First-principles data

At the DFT-r2SCAN level, ordered PbSe0.5Te0.5 (Fd-3m) shows a ΔE relative to the Imma configuration of -13.76 meV atom⁻¹.
At the LAK level, Ni3AgSn2Sb (Cm) (under 8 GPa) shows a density of states within about 0.2 eV of the Fermi energy of 0.365 states/eV per atom.
According to DFT-HSE06, Cr4CoRh (F-43m) has a cell volume per atom of 11.5 Å^3/atom.
At the mBJ+SOC level, BeO (Fm-3m) shows a computed minimum vertical band gap of 9.960 eV. In the lab, BeO (wurtzite, P63mc) shows a band gap of 10.6 eV.
According to MACE-MPA-0 (machine-learned potential), Au4Cu3Hg (I4/mmm) has a cell volume per atom of 16.3 Å^3/atom.
According to DFT-PBEsol, Pd2Ni (I4/mmm) (spins alternating (001) planes) has a unit-cell parameter a of 2.716 Å, a length of lattice vector c of 10.79 Å, a calculated density of 11.32 g cm⁻³ and a mean nearest-neighbour (NN) spacing of 2.563 Å.
According to DFT-HSE06, VRuGa (P63/mmc) (with the lattice vectors of VNiGa) has a C33 of 504.4 GPa, a C44 of 29.21 GPa, a Poisson's ratio (Voigt–Reuss–Hill average) of 0.388, a polycrystalline longitudinal sound velocity of 6.452 km/s, a polycrystalline transverse sound velocity of 2.758 km/s and a Debye temperature ΘD from the average sound velocity of 400.2 K.
At the DFT-r2SCAN level, MgIn2SnN4 (I-42m) shows a computed minimum vertical band gap of 0.679 eV.
At the DFT-r2SCAN level, CaCdCu4O6 (Pmm2) shows a density of states within about 0.4 eV of the Fermi energy of 0.286 states/eV per atom.
According to PET-OMat-S (machine-learned potential), AsAl3N2P2 (P3m1) (remark: without LO-TO splitting) has a highest-frequency Γ mode without LO–TO splitting of 640 cm-1.
At the DFT-r2SCAN level, CoGe (P6/mmm) shows a calculated density of 8.114 g cm⁻³, a mean nearest-neighbour (NN) spacing of 2.402 Å, a unit-cell parameter a of 4.930 Å, a length of lattice vector c of 3.838 Å and a Co-site bond length averaged over the 10 nearest neighbours of 2.435 Å. Experiment gives CoGe (Ni3Sn4 type, C2/m) a density of 8.24 g/cm³ (pycnometric).
At the DFT-r2SCAN level, Pt3CoGe4 (Pm) shows a density of states within about 0.2 eV of the Fermi energy of 0.319 states/eV per atom, a GH of 71.27 GPa, a polycrystalline Young's modulus (Hill) of 187.0 GPa, a Poisson's ratio (Voigt–Reuss–Hill average) of 0.312, a polycrystalline longitudinal sound velocity of 4.558 km/s and a polycrystalline transverse sound velocity of 2.384 km/s.
At the DFT-HSE06 level, Ca2AgSbS4 (P2/m) shows a computed bandgap energy of 1.75 eV.
At the DFT-r2SCAN level, Zr4FeCu3 (P4/mmm) shows a density of states within about 0.2 eV of the Fermi energy of 0.698 states/eV per atom, a spin polarization around the Fermi energy of -8.87 %, a GH of 38.13 GPa, a polycrystalline Young's modulus (Hill) of 103.7 GPa, a C11 of 182.0 GPa and a C12 of 89.23 GPa.
At the DFT-r2SCAN level, Cs2Pb2STe2 (C2/m) shows a harmonic mean of the directional hole effective masses of 1.186 m_e.
At the DFT-PBEsol level, Sn2ZnN (P63/mmc) (on the lattice of Ti2ZnN) shows a density of states within about 0.2 eV of the Fermi energy of 0.320 states/eV per atom.
According to DFT-HSE06, AgCuCdSiS4 (I-4) has a formation energy per atom of -0.59 eV atom⁻¹.
At the DFT-HSE06 level, RbKNaCuF6 (F-43m) shows a magnetic moment of 0.20 μB/atom.
According to DFT (LDA), InAl3AsSb3 (Pmm2) (on the lattice of InAl3PSb3) has a computed bandgap energy of 0.53 eV.
At the PBEsol+DMFT level, Hf2Ti2Cr3N7 (R3m) (under 6 GPa) shows a computed bandgap energy of 0.00 eV.
At the DFT (LDA) level, quaternary Heusler CrFeCoGe (under biaxial strain of -1.6% in the (001) plane) shows an element-resolved orbital moment for the most magnetic element of -0.008 μ_B, an elastic strain energy of 1.917 meV atom⁻¹ and an average in-plane stress (σxx + σyy)/2 (tensile > 0) of -1.716 GPa.
According to MACE-MPA-0 (machine-learned potential), Mo4Co3Cu3 (P3m1) has a cell volume per atom of 13.5 Å^3/atom.
According to PET-OMAD-S (machine-learned potential), Ca4Cu8PbGeAs6 (I-42m) has a C44 of 25.60 GPa, a Poisson's ratio (Voigt–Reuss–Hill average) of 0.336, a polycrystalline longitudinal sound velocity of 4.260 km/s, a polycrystalline transverse sound velocity of 2.119 km/s and a Debye temperature ΘD from the average sound velocity of 271.2 K.
According to PBEsol+DMFT, Ti4O5 (I4/m) (under uniaxial strain of +3% in the [001] direction) has a max. long-lived d moment (PM state) of 0.180 μ_B, a maximum equal-time d-shell moment of 1.437 μ_B and a quasiparticle mass enhancement of 1.383.
According to DFT-HSE06, Zn2CuGaSe4 (Amm2) has a computed bandgap energy of 0.19 eV.
At the DFT-r2SCAN level, CrB-type NbB (Cmcm) (under uniaxial strain of +1% in the [100] direction) shows a cell volume per atom of 11.5 Å^3/atom. As measured, unstrained NbB (Cmcm) has a volume of 11.39 Å³/atom (diffraction).
According to PET-OMAD-S+D3(BJ) (machine-learned potential), Hf2ZrS5Se (P3m1) has a C44 of 20.37 GPa and a Poisson's ratio (Voigt–Reuss–Hill average) of 0.217.
At the r2SCAN+rVV10 level, ZrTaSTe3 (P3m1) (under biaxial strain of -3% in the (0001) plane) shows a computed bandgap energy of 0.00 eV.
According to DFT-HSE06, TaAg8 (I4/mmm) (under biaxial strain of +0.8% in the (001) plane) has a computed bandgap energy of 0.00 eV.
According to PET-OMAD-S (machine-learned potential), ordered Ta0.5Nb0.5Pt4 (Cmmm) has a bulk modulus B0 of 256 GPa.
At the DFT-r2SCAN level, BaLaRu2O6 (P4/mmm) (on the lattice of BaLaFe2O6) shows a mean nearest-neighbour (NN) spacing of 2.109 Å and a Ru-site bond length averaged over the 6 nearest neighbours of 1.965 Å.
At the LAK level, Cu2Al3 (I4/mmm) shows a density of states within about 0.2 eV of the Fermi energy of 0.322 states/eV per atom.